DFT results

cubic strontium titanium oxide (space group Pm-3m) by revPBE (remark: doubtful) -> hole effective mass (harmonic mean over directions) 1.220 m_0
In2AlP3 (space group P3m1) by HSE06@PBE -> calculated minimum direct band gap 2.007 eV
ordered Si0.75Ge0.25O2 (space group C2) by AM05 (remark: doubtful: it includes the strain energy of another functional's geometry) -> formation energy -2.49 eV per atom
Sr2TiSnO6 (space group Amm2) by PBE (remark: doubtful) -> hole effective mass (harmonic mean over directions) 1.196 m_0
ScHO2 (space group P21/m) by r2SCAN+D3(BJ) -> formation energy -2.85 eV per atom; vs lab value: ScHO2 (orthorhombic): formation enthalpy = -1093.3 kJ/mol, or -2.8328 eV/atom (298 K)
Ni3In2Sb2 (space group C2/m), sheared by +3% between the [100] and [010] axes by LDA -> N(E) within ~0.2 eV of EF 0.495 states/eV per atom
titania (space group P42/nmc), under 8 GPa by PBEsol -> length of lattice vector a 3.337 Å, lattice parameter c 4.980 Å, ρ 4.782 g/cm^3, mean NN distance 1.887 Å, shortest bond length from Ti to its first coordination sphere 1.887 Å, longest Ti–neighbour distance in the first coordination sphere 1.887 Å; vs lab value: TiO2 (rutile, P42/mnm) at ambient pressure: density = 4260 kg/m³ (298 K)
WZrS2Te2 (space group P-6m2), (0001)-plane biaxial strain: +0.5% by LDA -> N(E) within ~0.2 eV of EF 0.402 states/eV per atom
wurtzite cadmium(II) oxide, +3% biaxial strain in (11-20), no Poisson relaxation by PBEsol (remark: without LO-TO splitting) -> top zone-centre optical mode 409 1/cm; vs lab value: unstrained CdO (rocksalt, Fm-3m): highest zone-centre phonon = 262 cm⁻¹ (infrared measurements)
Au3Ag4In5 (space group Cm), (010)-plane biaxial strain: -0.75% by r²SCAN (remark: doubtful) -> strain energy per atom 0.929 meV atom⁻¹
HfSnPtSe6 (space group P3m1), uniaxially strained by +2% along [1-100], zero transverse strain by SevenNet-0+D3(BJ) (machine-learned potential) -> strain energy per atom 2.475 meV atom⁻¹, stress along the uniaxial loading direction (positive for tension) 1.652 GPa
Ba2ZrSnO6 (space group Fm-3m) by PBEsol -> ρ 6.742 g/cm^3, mean NN distance 2.244 Å, length of lattice vector a 8.301 Å, mean bond length between the Ba site and its 12 nearest neighbours 2.935 Å